Computed values

[PBEsol] chalcopyrite AgInSe2 (space group I-42d), -3% uniaxial strain along [110] (remark: without LO-TO splitting): highest phonon wavenumber at q = 0 (without LO–TO splitting) = 206 cm-1 [measured: unstrained AgInSe2 (I-42d): highest zone-centre phonon 219 cm⁻¹ (single crystal, polarised far-infrared reflectivity at room temperature)]
[PET-OMat-S (machine-learned potential)] tetragonal Ba2 Se1 Te1 (space group P4/mmm): V/N = 41.1 Å3/atom
[HSE06] RbK3Na2As2 (space group P3m1): cell parameter a = 5.362 Å, unit-cell parameter c = 10.80 Å, crystallographic density Dx = 2.460 g cm⁻³, mean nearest-neighbour distance = 3.304 Å
[r2SCAN] trigonal Ba1 Bi1 Nb1 O6 (space group P312): ΔEf = -2.25 eV per atom
[LDA] cubic Bi1 Ga4 Sb3 (space group P-43m): electronic density of states near the Fermi level (within about 0.4 eV) = 0.050 states/eV per atom, energy of mixing ΔE_mix (reference states: GaSb and GaBi, both in space group F-43m) = 4.868 meV per atom
[LDA] tetragonal La1 P2 Rh2 (space group I4/mmm): computed energy gap = 0.00 eV
[rev-vdW-DF2] rhombohedral ZrS2 (zirconium disulfide) (space group R-3m), P = 0.5 GPa: lowest zone-center optical phonon frequency (negative if imaginary) = 150.6 cm-1
[r2SCAN] triclinic Br3 Ca1 I3 In2 Pb1 (space group P1): ΔEf = -1.25 eV per atom
[r2SCAN] orthorhombic Ca3 Mg1 Se4 (space group Imm2): direction-averaged hole mass mh (harmonic mean) = 0.439 mₑ, highest Γ-point phonon frequency of the simulation cell = 263.5 cm-1
[TPSSh] GaIn3As3Sb (space group Cm): computed lowest direct bandgap = 0.294 eV
[SOGGA] orthorhombic C4 Ta3 Ti1 (space group Pmmm): ΔEf = -0.77 eV per atom
[PBEsol] Ca2HfVN4 (space group P2/m): electronic density of states near the Fermi level (within about 0.2 eV) = 0.374 states/eV per atom, Voigt–Reuss–Hill shear modulus = 141.6 GPa, VRH Young's modulus = 340.3 GPa, VRH Poisson's ratio = 0.202, longitudinal sound speed in the polycrystalline material = 7.624 km s⁻¹, transverse wave speed cT in a polycrystalline solid = 4.661 km s⁻¹
[PBEsol+U] Mg2CdZnSe4 (space group P-42m) (remark: without LO-TO splitting): highest phonon wavenumber at q = 0 (without LO–TO splitting) = 291 cm-1
[HSE06] monoclinic TeS2 (tellurium disulfide) (space group C2), P = 1 GPa: computed energy gap = 1.72 eV
[r2SCAN] tetragonal Ag8 Sc2 Ti1 Zr1 (space group I4/mmm): magnetic moment = 0.11 μB per atom
[PBEsol] CdSbP (space group C2) (remark: without LO-TO splitting): highest phonon wavenumber at q = 0 (without LO–TO splitting) = 416 cm-1
[LDA] RhAlBr6 (space group C2): lowest zone-center optical phonon frequency (negative if imaginary) = 74.82 cm-1
[PBEsol] NaHf2N3 (space group P-3m1): isotropically averaged refractive index n(λ → ∞) = 2.745, birefringence Δn (ne − no) = -0.769
[SOGGA] rhombohedral Al1 K1 S2 (space group R-3m): ΔEf = -1.17 eV per atom
[SevenNet-l3i5 (machine-learned potential)] Ag2LaAs2 (space group P-3m1): V/N = 24.0 Å3/atom
[PBEsol+D3] orthorhombic Al1 As3 Ga2 (space group Cmc21): electron band mass = 0.07 mₑ
[PBEsol] hexagonal N6 Nb1 Ta3 V2 (space group P-6): V/N = 10.5 Å3/atom
[PBEsol] CdHg2Zn2Se5 (space group I-4m2): lowest zone-center optical phonon frequency (negative if imaginary) = 22.35 cm-1
[LDA] cubic La3 O1 Sn1 (space group Pm-3m): electronic density of states near the Fermi level (within about 0.2 eV) = 0.891 states/eV per atom, Voigt–Reuss–Hill shear modulus = 35.77 GPa, VRH Young's modulus = 93.54 GPa, elastic tensor component C11 = 136.7 GPa, elastic tensor component C12 = 53.15 GPa, elastic tensor component C44 = 32.26 GPa
[LDA] monoclinic Al2 Ga2 S1 Se4 Te1 (space group Pm): ΔEf = -0.69 eV per atom
[PET-MAD-S 1.6 (machine-learned potential)] orthorhombic Al2 Ga2 In1 N5 (space group Imm2): lowest zone-center optical phonon frequency (negative if imaginary) = 105.0 cm-1, isotropic average of the lattice thermal conductivity tensor at 300 K = 81.31 W/(m·K), mean κ_lat of the monoisotopic crystal at T = 300 K = 86.20 W/(m·K)
[PBEsol] rhombohedral Ge1 Li1 N1 O1 (space group R3m) (remark: doubtful): direction-averaged hole mass mh (harmonic mean) = 1.233 mₑ
[r2SCAN] HgAuBi2As2 (space group Pm): V/N = 25.9 Å3/atom
[PBEsol] Ag2CdZrTe4 (space group I-42m): computed lowest direct bandgap = 0.748 eV
[HSE06] triclinic Cd2 S5 Se1 Zn4 (space group P1): highest Γ-point phonon frequency of the simulation cell = 317.9 cm-1, energy of mixing ΔE_mix (reference states: CdZn2Se3 and CdZn2S3, both in space group Cc) = 3.547 meV per atom
[SevenNet-0 (machine-learned potential)] orthorhombic Sn1 Ti1 V2 (space group Ama2) (remark: without LO-TO splitting): highest phonon wavenumber at q = 0 (without LO–TO splitting) = 234 cm-1
[HSE06] cubic VF3 (vanadium(III) fluoride) (space group Pm-3m): magnetic moment = 0.50 μB per atom